[r²SCAN] Cu2 Ir1 Ni1 in C2/m, No. 12, -2% biaxial strain in the (100) plane: V/N = 11.7 Å^3/atom
[LDA] B2 O6 Pt1 Sr1 in R-3, No. 148, -2.4% biaxial strain in the (0001) plane: V/N = 10.9 Å^3/atom
[PET-OMat-S (machine-learned potential)] Ru8Si in I4/mmm, -1.2% uniaxial strain along [110]: V/N = 13.7 Å^3/atom
[r2SCAN+D3(BJ)] C2I4O2Pt2 in C2/c, -0.8% biaxial strain in the (010) plane: V/N = 28.7 Å^3/atom
[PBEsol] Al4 As3 In2 Sb3 in P3m1, No. 156: V/N = 27.6 Å^3/atom
[r²SCAN] Ba2GeSe4 in P21/m, +1% biaxial strain in the (100) plane: V/N = 31.8 Å^3/atom [measured: unstrained Ba2GeSe4 (P21/m): volume = 30.72 Å³/atom (diffraction)]
[LDA] Ca3CoC4 in C2/m: V/N = 14.4 Å^3/atom
[PBEsol] Ca1 La3 Pt2 Si2 in P-1, No. 2: V/N = 24.6 Å^3/atom
[r2SCAN+D4] C₅H₁₂N₂S in P2₁/c, No. 14, at 1 GPa: V/N = 8.2 Å^3/atom [measured: C5H12N2S (P21/c) at ambient pressure: volume = 9.82 Å³/atom (293 K, diffraction)]
[LDA] Co1 Ir1 Ru1 in P3m1, No. 156: V/N = 12.5 Å^3/atom
[r2SCAN-L] Be1 O1 in P4₂/mnm, No. 136, -3% uniaxial strain along [100]: V/N = 7.0 Å^3/atom [measured: unstrained Be1 O1 (P42/mnm): volume = 6.97 Å³/atom (diffraction)]
[r²SCAN] Pu2C3-type Y₂C₃, +2.4% uniaxial strain along [001]: V/N = 14.2 Å^3/atom